| crystal | space group | case | theory | remark | result | lab value |
|---|---|---|---|---|---|---|
| hexagonal CaCdPH | P63mc | point defect Sc_Ca, 1 out of 8 | r2SCAN meta-GGA | doubtful | substitution energy E_sub 1.44 eV | - |
| Ta4Co5 | - | (100)-oriented film, approximately 12 Å thick, {110} in cubic notation | r2SCAN meta-GGA | - | near-Fermi-level density of states (DOS, window half-width ≈ 0.2 eV) 0.903 states/eV per atom | - |
| tetragonal TaMnPt2 | P4/mmm | point defect Hf_Ta, 1 out of 8 | DFT (PBEsol) | - | net spin magnetization integrated over the cell 16.25 Bohr magnetons; largest atomic spin magnetic moment 2.461 Bohr magnetons | - |
| orthorhombic BaPb3Mg2F12 | Amm2 | - | DFT (PBEsol) | - | formation energy -3.00 eV atom⁻¹ | - |
| rhombohedral CoNiCu2 | R3m | point defect Cu_Ni×, periodic cell with 36 atoms | DFT (PBEsol) | - | average nearest-neighbor outward relaxation at the defect site 0.012 Å; maximum change in position of a host atom 0.015 Å | - |
| rhombohedral Ti7C2N5 | R-3m | - | PET-OMat-S (machine-learned potential) | - | bulk modulus B_0 260 GPa | - |
| monoclinic HfPd5Cu2 | C2/m | point defect V_Pd× (next to 4 Cu, 2 Hf and 6 Pd), periodic cell with 32 atoms | r2SCAN meta-GGA | - | near-Fermi-level density of states (DOS, window half-width ≈ 0.4 eV) 0.281 states/eV per atom | - |
| trigonal Mg3Y3Ir2Al | P31m | point defect Pd_Ir, 1 out of 6 | r2SCAN meta-GGA | - | near-Fermi-level density of states (DOS, window half-width ≈ 0.4 eV) 0.591 states/eV per atom | - |
| monoclinic HfPt2NiSi4 | Pm | point defect Al_Si (next to 2 Ni), 1 out of 16 | r2SCAN meta-GGA | - | near-Fermi-level density of states (DOS, window half-width ≈ 0.4 eV) 0.340 states/eV per atom | - |
| monoclinic Ti5Nb3CN7 | Cm | - | r2SCAN meta-GGA | - | lattice constant a 6.081 Å; length of lattice vector b 8.649 Å; unit-cell parameter c 6.116 Å | - |
| TaNbAs2 | Imm2 | under -2.4% of biaxial strain in the (001) plane ({001} on the underlying tetragonal axes) | DFT (PBEsol) | - | lattice constant a 3.344 Å; length of lattice vector b 3.363 Å; unit-cell parameter c 11.93 Å | - |
| tetragonal ScPtIn2 | I4/mmm | (100) facet, 4.5-Å-thick slab | DFT-LDA | - | workfunction 4.03 eV | - |
| tetragonal Fe4Pd4Ni | I4/mmm | - | PET-OMat-S (machine-learned potential) | - | formation energy -0.03 eV atom⁻¹ | - |
| NiAs-type TiSe | - | point defect Li_Ti, 1 out of 18 | DFT (PBEsol) | - | near-Fermi-level density of states (DOS, window half-width ≈ 0.4 eV) 0.668 states/eV per atom | - |
| Pt3Pd4Au | C2/m | neutral Pd-on-Au antisite, 32-atom cell, from the pure elements | HSE06 hybrid DFT | doubtful: it includes the strain energy of another functional's geometry | defect formation enthalpy ΔH_f 0.09 eV | - |
| InGaAs2 | - | (110)-oriented film, about 8 Å thick, with phosphorus in place of the outermost arsenic | HSE06 hybrid DFT | - | computed minimum direct band gap 1.808 eV | - |
| monoclinic MgPb2I6 | C2/m | 2D sheet, 1 ML | HISS+SOC | - | electron affinity χ 3.99 eV | - |
| LaZn2GaGe | P4/nmm | neutral Ge vacancy, 40-atom cell, from the pure elements | SevenNet-0 (machine-learned potential) | - | defect formation enthalpy ΔH_f 1.24 eV | - |
| Ti5O | C2/c | neutral O vacancy, 36-atom cell, Ti-rich | r2SCAN meta-GGA | - | defect formation enthalpy ΔH_f 0.09 eV | - |
| monoclinic CoPSe | P21/c | (100) facet, 16.6-Å-thick slab | BEEF-vdW | doubtful: it includes the strain energy of another functional's geometry | specific surface energy 0.56 J/m² | - |
| trigonal HfNbMo2N4 | P3m1 | point defect V_Mo× (site 1 of 2), periodic cell with 32 atoms | HSE06 hybrid DFT | - | near-Fermi-level density of states (DOS, window half-width ≈ 0.4 eV) 0.304 states/eV per atom | - |
| monoclinic Sr2ZnTeO6 | C2/m | point defect Sb_Zn, 1 out of 4 | HSE06 hybrid DFT | - | computed width of the largest electronic gap close to E_F 1.339 eV; computed highest occupied to lowest unoccupied eigenvalue gap 0.000 eV | undoped Sr2ZnTeO6 (C2/m): band gap 4.14 eV (powder, 298 K, diffuse reflectance) |
| orthorhombic PtAg | Pmmn | (010) facet, 11.8-Å-thick slab | HSEsol+SOC | - | computed energy gap 0.00 eV | - |
| monoclinic Hf2ZrS4Se2 | C2 | - | HSE06+D3 | - | computed minimum direct band gap 2.201 eV; harmonic mean of the directional hole effective masses 0.433 m₀ | - |
| double perovskite Ba2MgMoO6 | - | - | DFT (PBEsol) | - | G_VRH 81.45 GPa; isotropic Young's modulus in the Voigt–Reuss–Hill (VRH) scheme 203.5 GPa; elastic stiffness coefficient c11 224.8 GPa; elastic stiffness coefficient c12 90.35 GPa; elastic stiffness coefficient c44 92.60 GPa; ν_VRH 0.249 | - |
| orthorhombic Sc7Te | Cmcm | point defect I_Te, 1 out of 4 | r2SCAN+SOC | - | near-Fermi-level density of states (DOS, window half-width ≈ 0.4 eV) 1.181 states/eV per atom | - |
| tetragonal TiNb2Mo3 | P4/mmm | - | HSE03 | - | near-Fermi-level density of states (DOS, window half-width ≈ 0.2 eV) 0.993 states/eV per atom | - |
| orthorhombic MnCo4Ru | Amm2 | - | DFT (PBEsol) | doubtful | average distance from Co to its 12 nearest neighbors 2.465 Å | - |
| monoclinic Nb2PtSi2 | C2/m | point defect Co_Pt, 1 out of 6 | r2SCAN meta-GGA | - | substitution energy E_sub 0.56 eV | - |
| monoclinic Li3SbNi2O6 | C2/m | - | r2SCAN+SOC | - | net magnetization 0.33 μB per atom | - |
| AgRu | R-3m | - | vdW-DF3-opt1 | - | near-Fermi-level density of states (DOS, window half-width ≈ 0.2 eV) 1.355 states/eV per atom; mean magnitude of the group velocity on the Fermi surface 3.607 10⁵ m/s | - |
| tetragonal ZrTi4Co | P4/mmm | (110) facet, 6.3-Å-thick slab | r2SCAN meta-GGA | - | net magnetization 0.32 μB per atom | - |